Simulation summary

AgGaSTe (P3m1) by PBEsol => near-Fermi-level density of states (DOS, window half-width ≈ 0.4 eV) 0.372 states/eV per atom
TiCo2Al (P4/mmm) by rSCAN => near-Fermi-level density of states (DOS, window half-width ≈ 0.4 eV) 0.331 states/eV per atom, degree of spin polarisation around EF 81.96 %, maximum local spin moment 0.874 Bohr magnetons; vs measured: TiCo2Al (Fm-3m): ordered moment = 0.35 μB (for Co)
LaCeCu₂Sn₂ (P3̄m1), periodic 1/1 multilayer by PBEsol (remark: doubtful: the average over energy may be far from the value at the Fermi level itself, and can even change the other way) => near-Fermi-level density of states (DOS, window half-width ≈ 0.4 eV) 1.267 states/eV per atom, degree of spin polarisation around EF 48.06 %
Zr₂HfTaGe₄ (Pmmm), periodic 2/2 multilayer by PBE => near-Fermi-level density of states (DOS, window half-width ≈ 0.4 eV) 0.480 states/eV per atom
rhodium by r2SCAN => near-Fermi-level density of states (DOS, window half-width ≈ 0.4 eV) 1.279 states/eV per atom
CoPdSbAs (Pmm2) by SCAN => near-Fermi-level density of states (DOS, window half-width ≈ 0.4 eV) 0.563 states/eV per atom
ZrWN₂ (P6̄m2) by r2SCAN => near-Fermi-level density of states (DOS, window half-width ≈ 0.4 eV) 0.376 states/eV per atom
HfZrNbNiSi₄ (Pm), periodic 1/1 multilayer by r2SCAN => near-Fermi-level density of states (DOS, window half-width ≈ 0.4 eV) 0.424 states/eV per atom
FeCoPdNi (Pmmm) by PW91 => near-Fermi-level density of states (DOS, window half-width ≈ 0.4 eV) 0.776 states/eV per atom, degree of spin polarisation around EF -54.81 %, maximum local spin moment 2.886 Bohr magnetons
Ta₂NbN₃ (P6̄) by PBE => near-Fermi-level density of states (DOS, window half-width ≈ 0.4 eV) 0.117 states/eV per atom
ZrN (P63/mmc) by PW91 => near-Fermi-level density of states (DOS, window half-width ≈ 0.4 eV) 0.273 states/eV per atom
Ni3N (P6322) by SCAN => near-Fermi-level density of states (DOS, window half-width ≈ 0.4 eV) 0.574 states/eV per atom
Nb6AlGa (Pm-3), 1 + 1 superlattice by PBEsol => near-Fermi-level density of states (DOS, window half-width ≈ 0.4 eV) 1.252 states/eV per atom
Ni₂SnBi (P6̄m2), periodic 3/3 multilayer by r2SCAN => near-Fermi-level density of states (DOS, window half-width ≈ 0.4 eV) 0.528 states/eV per atom
MoGeSi (I4mm) by TPSS => near-Fermi-level density of states (DOS, window half-width ≈ 0.4 eV) 0.179 states/eV per atom
Hf₂CN (R3̄m) by LDA => near-Fermi-level density of states (DOS, window half-width ≈ 0.4 eV) 0.241 states/eV per atom
HfZrCN (Pm), periodic 2/2 multilayer by PBE => near-Fermi-level density of states (DOS, window half-width ≈ 0.4 eV) 0.249 states/eV per atom
ZrTiTa₂W₂ (Pmma), periodic 1/1 multilayer by PBEsol => near-Fermi-level density of states (DOS, window half-width ≈ 0.4 eV) 0.732 states/eV per atom
MoVS₂Te₂ (P3m1) by PBE+D3(BJ) => near-Fermi-level density of states (DOS, window half-width ≈ 0.4 eV) 0.355 states/eV per atom, degree of spin polarisation around EF -28.54 %, maximum local spin moment 0.642 Bohr magnetons
ZrTaN₂ (C2/m) by PBEsol => near-Fermi-level density of states (DOS, window half-width ≈ 0.4 eV) 0.329 states/eV per atom
MnFeCoNi (Pmmn), periodic 1/1 multilayer by WC => near-Fermi-level density of states (DOS, window half-width ≈ 0.4 eV) 1.244 states/eV per atom, degree of spin polarisation around EF -13.70 %, maximum local spin moment 2.669 Bohr magnetons
CrMoNi₆ (P2₁/m), periodic 2/2 multilayer by PBEsol (remark: not the ground state) => near-Fermi-level density of states (DOS, window half-width ≈ 0.4 eV) 1.108 states/eV per atom, degree of spin polarisation around EF 19.33 %, maximum local spin moment 1.192 Bohr magnetons
Mn₂Cd₂AsPI₂ (P3m1), periodic 1/1 multilayer by r²SCAN+rVV10 => near-Fermi-level density of states (DOS, window half-width ≈ 0.4 eV) 0.277 states/eV per atom, degree of spin polarisation around EF -0.85 %, maximum local spin moment 4.271 Bohr magnetons
Pd (Fm-3m) by r2SCAN (remark: doubtful) => near-Fermi-level density of states (DOS, window half-width ≈ 0.4 eV) 1.618 states/eV per atom